Computed values

* Al₂Li₃ (space group R3̄m): PBE average volume per atom 16.2 Å³ per atom
* layered perovskite MoSr₂O₄, at p = 4 GPa: PBEsol average volume per atom 13.5 Å³ per atom
* ordered Si₀.₅Sn₀.₅ (space group Cm): PW91 average volume per atom 28.2 Å³ per atom
* YMg₂ (space group P6₃/mmc): LDA average volume per atom 24.7 Å³ per atom
* LaGdV2O6 (space group P4/mmm): r²SCAN (remark: not the ground state) average volume per atom 11.6 Å³ per atom
* Ta₂LiNaSe₆ (space group R32): BLYP average volume per atom 24.8 Å³ per atom
* Y2Sc5N7 (space group R-3m), -2.25% biaxial strain in the (0001) plane: PBEsol average volume per atom 11.6 Å³ per atom
* MoTiP (space group Pmn2₁), +2.4% equibiaxial strain in (001): PET-MAD-S 1.6 (machine-learned potential) average volume per atom 14.7 Å³ per atom
* CoSe (space group P63/mmc), at 4 GPa: PBEsol average volume per atom 13.6 Å³ per atom [experimental value: CoSe (P63/mmc) at ambient pressure: volume = 15.12 Å³/atom (diffraction)]
* Si₆C₅Ge (space group P31m): PBE+D3(BJ) average volume per atom 11.8 Å³ per atom
* SnCaS₃ (space group P4mm): PBE average volume per atom 27.1 Å³ per atom
* Cr₂Rb₃F₉ (space group P6₃/mmc): PBE+U average volume per atom 17.5 Å³ per atom
* AgI (space group F4̄3m): PBE average volume per atom 36.3 Å³ per atom [experimental value: volume = 34.31 Å³/atom (diffraction)]
* Ti₂BiCsO₆ (space group P4/mmm): PBE average volume per atom 12.8 Å³ per atom
* AlGaInP₃ (space group P3m1): PBEsol average volume per atom 21.9 Å³ per atom
* Cd5STe4 (space group R3m): SevenNet-l3i5 (machine-learned potential) average volume per atom 34.3 Å³ per atom
* ordered PbTe₀.₅S₀.₅ (space group P4/mmm): PBE average volume per atom 27.8 Å³ per atom
* NbTaO₅ (space group P2/m), +2.25% equibiaxial strain in (001): PBE average volume per atom 18.5 Å³ per atom
* Cd2ScAl3O8 (space group R-3m): MACE-MPA-0 (machine-learned potential) average volume per atom 11.4 Å³ per atom
* Co₉Rh₂Ir (space group P6̄2m), +0.75% equibiaxial strain in (0001): PBE average volume per atom 12.1 Å³ per atom
* InN (space group P6̄m2): GFN1-xTB (tight binding) average volume per atom 15.3 Å³ per atom [experimental value: InN (P63mc): volume = 15.39 Å³/atom (diffraction)]
* NbAlO₄ (space group P2₁): SevenNet-0 (machine-learned potential) average volume per atom 12.0 Å³ per atom
* TaAlO₄ (space group Pnc2): SevenNet-0 (machine-learned potential) average volume per atom 10.4 Å³ per atom [experimental value: TaAlO4 (C2/m): volume = 11.73 Å³/atom (diffraction)]
* AlGa₂ScN₄ (space group P4̄2m), -0.5% equibiaxial strain in (001): PET-OMAD-S (machine-learned potential) average volume per atom 11.8 Å³ per atom
* NbTi₃Si₈ (space group Cm): PET-OMat-S (machine-learned potential) average volume per atom 14.6 Å³ per atom
* fluorite-type CoSi₂: LDA average volume per atom 12.3 Å³ per atom [experimental value: volume = 12.87 Å³/atom (diffraction)]
* InGaAsSb (space group C2/m), at p = 2 GPa: PET-OMAD-S (machine-learned potential) average volume per atom 21.8 Å³ per atom
* VZr₁₁O₂₄ (space group Pmm2), +3% equibiaxial strain in (001): CHGNet 0.3.0+D3(BJ) (machine-learned potential) average volume per atom 11.8 Å³ per atom
* ordered NiGe₀.₂₅Si₀.₇₅ (space group Pm): PBE average volume per atom 12.6 Å³ per atom
* TiMoN2 (space group R-3m), at 6 GPa: PBE average volume per atom 9.7 Å³ per atom
* cubic Mn3Ga (space group Fm-3m), no spin: PBEsol average volume per atom 11.1 Å³ per atom
* GaSb₂ (space group Pa3̄): LDA average volume per atom 24.9 Å³ per atom